Computed values

compound	space group	case	theory	remark	result	measured
PrVO3	Pm-3m	-	HSE06	-	maximum spin magnetic moment on a single atom 1.935 μB	PrVO3 (P21/c): ordered moment = 1.62 μB (single crystal, for Pr, 10 K, single-crystal neutron diffraction)
ordered Cd0.625Zn0.375Se	Cm	Cd_Zn (q = 0) center (site 1 of 3), 32-atom cell	r2SCAN	-	mean outward displacement of first-shell atoms from the defect site 0.139 Å; largest displacement magnitude among host-lattice atoms 0.178 Å	-
GeSbTe3	-	S substituting for Te (next to 1 Ge and 2 Sb) in a sheet, 4.17% S	MS0	doubtful	workfunction 5.02 eV	-
La2Y2LuP5	C2/m	-	PBEsol	-	formation energy per atom -1.58 eV/atom	-
CoAl2Si2	C2/m	(0 1 0) surface plane, 7.3 Å film	r2SCAN	-	workfunction 4.76 eV	-
ordered MoS1.5Te0.5	P2/m	-	HSE03	-	calculated largest energy gap near the Fermi level 0.822 eV; calculated ε(lowest unoccupied) − ε(highest occupied) 0.822 eV	-
Y2Pd6In	P-3m1	-	MACE-MPA-0 (machine-learned potential)	-	GH 19.99 GPa; Hill Young's modulus EH 56.40 GPa; C11 162.8 GPa; C12 78.10 GPa; C13 86.31 GPa; C33 125.7 GPa	-
Ca2HgBr6	C2/m	sheet, 2 layers	TASK	-	calculated minimum direct energy gap 3.090 eV	-
CsBe2I5	C2	Te_I center (site 1 of 3), 1 in 20	r2SCAN+D3(BJ)-ATM	-	net spin magnetisation per cell 1 μB; maximum spin magnetic moment on a single atom 0.364 μB	-
Cs3Bi2Br9	P-3m1	I_Br center (next to 1 Bi), 1 in 18	WC	doubtful: it includes the strain energy of another functional's geometry	ΔE_sub 0.36 eV	-
cubic BaSnO3	Pm-3m	Se_Sn center, 1 in 8	r2SCAN	-	ΔE_sub 4.42 eV	-
YAgSeTe	Cmm2	Y_i (q = 0) center, 32-atom cell	r2SCAN	-	calculated largest energy gap near the Fermi level 1.107 eV; calculated ε(lowest unoccupied) − ε(highest occupied) 0.000 eV	-
ordered InP0.4Sb0.6	Immm	(0 1 0) surface plane, 8.7 Å film	HSE06	-	workfunction 4.65 eV	-
YSn	P21/m	-	MACE-MPA-0 (machine-learned potential)	-	compression modulus 64 GPa	-
BeGeN2	-	(110) film, about 7 Å thick (on the ordered crystal's own axes), with Cd for the outermost Be	HISS+SOC	-	ionization potential (IP) 5.03 eV	-
Ti3ZnAl2	P4/mmm	-	HSE06	-	D(E) averaged from about 0.2 eV below to about 0.2 eV above EF 0.581 states/eV per atom	-
D03 Mn3Si	-	-	PBEsol+DMFT	-	largest persistent d-electron local moment in the paramagnet 2.231 μB; largest equal-time local magnetic moment of any d shell 2.703 μB	-
Pd9In2Sb	P4/mmm	Vac_Pd (q = 0) center (site 4 of 4), 24-atom cell	r2SCAN+D3(BJ)	-	D(E) averaged from about 0.4 eV below to about 0.4 eV above EF 0.508 states/eV per atom	-
BaCa3Pd8	P3m1	La substituting for Ca (next to 4 Ca and 12 Pd), 1 in 9	r2SCAN+SOC	-	ΔE_sub -0.45 eV	-
V7W6	R-3m	(10-11) surface plane, 12.6 Å film	r2SCAN	-	workfunction 4.28 eV	-
Fe3Co2Pd	P4/mmm	(110) surface, 3.8 Å film	PBEsol+SOC	-	workfunction 4.83 eV	-
BaBiSb	C2/c	-	MACE-MPA-0 (machine-learned potential)	-	atomic volume 35.3 Å³/atom	-
Ba3BiO	Pm-3m	Ge_Bi center, 1 in 8	LDA	doubtful: it includes the strain energy of another functional's geometry	ΔE_sub 0.73 eV	-
Sc4RuZn	P4/mmm	-	LDA	-	calculated Eg 0.00 eV	-